DFT results

At the GGA-PBE level, a (112̄0) slab of AlInNSb in R3m (thickness t = 5.9 Å) shows a surface energy γ of 0.41 J m-2.
According to GGA-PBE, Ga₂Sc₃N₅ in C2/m has a mean separation ⟨d⟩ between gallium and its 6 closest neighbors of 2.195 Å.
At the rigid-ion Morse (force field) level, a (100) slab of polar orthorhombic zirconia (thickness t = 7.8 Å) shows a surface energy γ of 2.11 J m-2. As measured, ZrO2 (monoclinic, P21/c) has a mean surface energy of 3.4 J/m² (surface enthalpy, anhydrous surface, averaged over facets, calorimetry on nanoparticles).
At the DFT-LDA level, a (100) slab of argutite (germanium dioxide) (thickness t = 6.7 Å) shows an ionization energy of 8.69 eV.
At the PET-OMat-S (machine-learned potential) level, NiCoFe₂ in P4/mmm shows an elastic stiffness coefficient c11 of 167.5 GPa, an elastic stiffness coefficient c12 of 190.1 GPa, an elastic stiffness coefficient c13 of 134.5 GPa, an elastic stiffness coefficient c33 of 232.1 GPa and an elastic stiffness coefficient c44 of 98.42 GPa.
At the SevenNet-0 (machine-learned potential) level, SnPb₄S₂Se₃ in R3̄m shows a G_VRH of 20.15 GPa, a Young's modulus E in the Hill approximation of 52.71 GPa, an elastic stiffness coefficient c11 of 72.06 GPa, an elastic stiffness coefficient c12 of 27.98 GPa, an elastic stiffness coefficient c13 of 37.95 GPa and an elastic stiffness coefficient c33 of 59.71 GPa.
According to HSE06@PBE, a (101̄0) slab of SiGe in R3̄m (3.4 Å film with H-terminated surfaces) has an ionization energy of 5.68 eV.
At the GGA-PBEsol level, Al4SbAs3 in P-43m shows an atomic volume of 24.4 Å³ per atom.
At the GGA-PBEsol level, a (112̄0) slab of magnesium germanium nitride in R3m (thickness t = 9.6 Å) shows an ionization energy of 4.90 eV.
According to rSCAN, a (100) slab of rutile (titanium dioxide) (thickness t = 6.9 Å) has an EA of 5.78 eV. In the lab, TiO2 (rutile, P42/mnm) shows an electron affinity of 4 eV.
According to PBE+D3(BJ), an atomically thin sheet of Ga₂SeS in P3m1 (layer number N = 1) has a mean nearest-neighbor separation of 2.411 Å, a thickness between the outermost atoms of 4.727 Å and a cell parameter a of 3.680 Å.
According to rev-vdW-DF2, the (10-10) surface of hcp Tc in P63/mmc (7.1 Å film) has a density of electronic states g(E) within roughly 0.2 eV on either side of the Fermi level of 1.069 states/eV per atom.
According to r2SCAN meta-GGA, a (112̄0) slab of CoPtO₂ in R3̄m (thickness t = 4.2 Å) has a density of electronic states g(E) within roughly 0.2 eV on either side of the Fermi level of 0.519 states/eV per atom, a spin polarization near the Fermi level of 44.06 % and a highest spin magnetic moment among all atomic sites of 2.179 Bohr magnetons.
According to PET-MAD-S 1.6+D3(BJ) (machine-learned potential), Sb₄Se₃STe₂ in Pm has a G_VRH of 19.24 GPa, a Young's modulus E in the Hill approximation of 48.42 GPa, a Γ-point frequency of the computational cell's topmost phonon branch of 244.8 cm-1, a ΔH_mix relative to Sb₂Se₂Te (R3̄m) and Sb₂S₂Te (R3̄m) of 0.095 meV/atom and a Poisson's ratio νH in the Hill approximation of 0.258.
According to GGA-PBE, a (110) slab of face-centered cubic cobalt (thickness t = 5.0 Å) has a net magnetic moment μ of 1.74 μ_B/atom.
At the GGA-PBE level, a slab cut parallel to the (101̄0) plane of Hg₂Na (roughly 14 Å in thickness, outermost Hg sites occupied by Al) shows a mean nearest-neighbor separation of 2.981 Å, a thickness between the outermost atoms of 11.60 Å and a separation between a replacement atom and the closest atom in the rest of the thin film of 2.698 Å.
At the PBE+D3(BJ) level, a (010) slab of indium monoselenide in Pnnm (thickness t = 5.5 Å) shows a vacuum work function of 4.48 eV. Experiment gives InSe (R3m) a work function of 4.5 eV ((001) face, XPS secondary-electron cutoff).
At the PET-OMat-S (machine-learned potential) level, TiZrSi₂ in Pmn2₁ (remark: without LO-TO splitting) shows a highest phonon wavenumber at q = 0 (without LO–TO splitting) of 410 cm-1.
At the PBE+D3(BJ) level, an atomically thin sheet of Ga₂TeSe in R3m (layer number N = 1) shows a harmonic mean of the directional hole effective masses of 0.191 m0.
At the PBE+D3(BJ) level, a neutral S-on-Pt antisite (next to 2 S and 4 Se) in Pt₂SSe₃ in Cm (36-atom supercell, referenced to the pure elements) shows a formation enthalpy of 1.66 eV.
According to GGA-PBE, a (112̄0) slab of hcp rhenium in P6₃/mmc (thickness t = 5.5 Å) has a density of electronic states g(E) within roughly 0.2 eV on either side of the Fermi level of 0.983 states/eV per atom.
According to PET-OMat-S+D3(BJ) (machine-learned potential), a (100) slab of AlIn₄As₅ in I4̄m2 (thickness t = 4.3 Å) has a surface energy γ of 0.61 J m-2.
At the r2SCAN meta-GGA level, a (112̄0) slab of anti-CdCl2-type cesium oxide (thickness t = 10.3 Å) shows a mean nearest-neighbor separation of 2.695 Å, an extent of the slab's atomic coordinates along the surface normal of 8.650 Å and a shortest interatomic distance d_min of 2.584 Å.
According to DFT-LDA, a (112̄0) slab of CuIr in P6̄m2 (thickness t = 8.0 Å) (remark: doubtful: it includes the strain energy of another functional's geometry) has a surface energy γ of 2.66 J m-2.
According to DFT-LDA, WTeMo₂O₁₂ in Imm2 (remark: doubtful) has an E_form of -2.04 eV atom⁻¹.
At the r²SCAN+SOC level, a (100) slab of Sn₂AuSb₂ in Aea2 (thickness t = 13.1 Å) shows a density of electronic states g(E) within roughly 0.2 eV on either side of the Fermi level of 0.331 states/eV per atom.
At the r2SCAN meta-GGA level, FePd in R-3m shows a density of electronic states g(E) within roughly 0.2 eV on either side of the Fermi level of 0.851 states/eV per atom, an average electron speed at the Fermi level of 3.974 10⁵ m/s, a spin polarization near the Fermi level of -68.37 % and a highest spin magnetic moment among all atomic sites of 3.155 Bohr magnetons. Measurements on FePd (P4/mmm) find an ordered moment of 2.9 μB (for Fe, neutron diffraction).
At the PET-OMat-S (machine-learned potential) level, Ca3Au3PSb2 in P-6 shows a B0 of 58 GPa.
According to DFT-LDA, demicheleite-(Cl) (bismuth sulfochloride) (remark: doubtful: it includes the strain energy of another functional's geometry) has an E_form of -0.81 eV atom⁻¹. Measurements on it find a formation enthalpy of -208 kJ/mol (give or take 0.023, at 298 K, from decomposition pressures).
At the LAK level, a Cu substitutional on Ru in Al₂Ru₂LaB in P4/mmm (1 of 8 replaced) shows a density of electronic states g(E) within roughly 0.4 eV on either side of the Fermi level of 0.418 states/eV per atom.
At the r2SCAN meta-GGA level, the (110) surface of zinc-blende BP in F-43m (20.8 Å film) shows an ionization energy of 5.67 eV.
According to GGA-PBEsol, neutral Li in an interstitial position in AlGa₂ScO₆ in Cm (30-atom supercell, referenced to the pure elements) has a formation enthalpy of 0.44 eV.